Computed values

An ultrathin sheet of SnGeSe2 was studied in DFT-PBEsol (remark: without LO-TO splitting), where its maximum zone-center phonon frequency (no LO-TO splitting) equals 224 1/cm.
Within DFT-PBEsol, SrSi2 [P4132] (-4.5% biaxial strain in the (111) plane, other dimensions held) (remark: without LO-TO splitting) is found to have a maximum zone-center phonon frequency (no LO-TO splitting) of 493 1/cm.
Within DFT-PBE, YAl5N6 [R32] (remark: without LO-TO splitting) is found to have a maximum zone-center phonon frequency (no LO-TO splitting) of 777 1/cm.
orthorhombic scandium indium nitride (ScInN2) [Pmn21] (uniaxially strained by +0.8% along [001]) was studied in DFT-PBEsol (remark: without LO-TO splitting), where its maximum zone-center phonon frequency (no LO-TO splitting) equals 618 1/cm.
As measured, unstrained AgF (NaCl structure, Fm-3m) has a zone-centre TO phonon of 5.1 THz. Within PET-OMat-S (machine-learned potential), cubic silver(I) fluoride (AgF) [Pm-3m] (biaxial ε∥ = -1%, (001) plane) (remark: without LO-TO splitting) is found to have a maximum zone-center phonon frequency (no LO-TO splitting) of 135 1/cm.
Within DFT-PBEsol, rutile-type cobalt fluoride (biaxial ε∥ = -1.6%, (001) plane) (remark: without LO-TO splitting) is found to have a maximum zone-center phonon frequency (no LO-TO splitting) of 488 1/cm.
cubic lithium tantalum niobium oxide (Li2TaNbO6) [Fm-3m] was studied in DFT-PBEsol (remark: without LO-TO splitting), where its maximum zone-center phonon frequency (no LO-TO splitting) equals 977 1/cm.
In experiments on Te (P3121), the highest zone-centre phonon is 142 cm⁻¹ (Raman). Within PBE+D3(BJ), trigonal tellurium (remark: without LO-TO splitting) is found to have a maximum zone-center phonon frequency (no LO-TO splitting) of 127 1/cm.
tetragonal intermetallic RuAl2 [I4/mmm] (uniaxially strained by +2% along [100]) was studied in SevenNet-0 (machine-learned potential) (remark: without LO-TO splitting), where its maximum zone-center phonon frequency (no LO-TO splitting) equals 341 1/cm.
Within GFN1-xTB (tight binding), tetragonal gallium aluminum phosphide (GaAlP2) [P-4m2] (remark: without LO-TO splitting) is found to have a maximum zone-center phonon frequency (no LO-TO splitting) of 392 1/cm.
CaCdBr4 [P2/m] (+1.5% uniaxial strain along [001]) was studied in PBE+D3(BJ) (remark: without LO-TO splitting), where its maximum zone-center phonon frequency (no LO-TO splitting) equals 224 1/cm.
cubic intermetallic IrSn2 [Fm-3m] (at p = 3 GPa) was studied in PET-OMat-S (machine-learned potential) (remark: without LO-TO splitting), where its maximum zone-center phonon frequency (no LO-TO splitting) equals 147 1/cm.
Within DFT-PBEsol, tetragonal cesium chromium phosphide (CsCr2P2) [I4/mmm] (remark: without LO-TO splitting) is found to have a maximum zone-center phonon frequency (no LO-TO splitting) of 404 1/cm.
Within PET-OMAD-S (machine-learned potential), Cd4S2SeTe [R3m] (remark: without LO-TO splitting) is found to have a maximum zone-center phonon frequency (no LO-TO splitting) of 287 1/cm.
rhombohedral lithium tantalum niobium sulfide (Li2TaNbS6) [R3] (biaxial ε∥ = +2%, (0001) plane) was studied in DFT-PBE (remark: without LO-TO splitting), where its maximum zone-center phonon frequency (no LO-TO splitting) equals 437 1/cm.
Measurements on CdS (F-43m) find a highest zone-centre phonon of 246 cm⁻¹ (film, 4.1 nm, 100 K, in situ resonant Raman). Within MACE-MPA-0+D3(BJ) (machine-learned potential), wurtzite cadmium sulphide (sheared by +6.75% between the [11-20] and [0001] axes) (remark: without LO-TO splitting) is found to have a maximum zone-center phonon frequency (no LO-TO splitting) of 290 1/cm.